Pt3Pd3V2 (Fmmm) by r2SCAN meta-GGA => spin polarisation near the Fermi level 65.71 %, shear modulus (Hill average) 100.3 GPa, Young's modulus (Hill average) 260.5 GPa, largest spin moment on one atom 1.710 μB, Poisson's ratio (Hill average) 0.298, longitudinal speed of sound in a polycrystal 4.949 km/s
A15 V3Sn (Pm-3n), -1% biaxial strain in the (111) plane by WC => theoretical band gap 0.0 eV [measured: unstrained V3Sn (Pm-3n): band gap = 0 eV (a metal, no gap)]
α-Zn3P2 (P42/nmc), at 5 GPa by r2SCAN meta-GGA => lattice constant a 7.885 Å, lattice constant c 11.08 Å, density 4.976 g/cm³, mean distance to the nearest neighbour 2.313 Å, shortest distance from Zn to its first shell of neighbours 2.292 Å, longest distance from Zn to its first shell of neighbours 2.518 Å [measured: Zn3P2 (P42/nmc) at ambient pressure: density = 4.55 g/cm³ (288 to 298 K); Zn3P2 (tetragonal, P42/nmc) at ambient pressure: a = 8.097, c = 11.45 Å]
NaCl3 (R-3m) by HSE06 hybrid DFT => mean electron effective mass 0.74 electron masses
Al4CoLu (Cmcm) by DFT-LDA => density of states within about 0.4 eV of the Fermi level 0.381 states/eV per atom
Pt2P (P4/mmm) by r2SCAN meta-GGA => volume 16 Å³ per atom
ZnAl4As4S (R3m), -3.6% biaxial strain in the (0001) plane by TASK => hole mass (harmonic mean over directions) 0.391 m_e
Cd5SnS5Se (P3m1), on the lattice of Pb5SnS5Se by DFT-LDA (remark: doubtful: the gap is so narrow that the bands may be crossed or inverted) => theoretical smallest direct gap 0.334 eV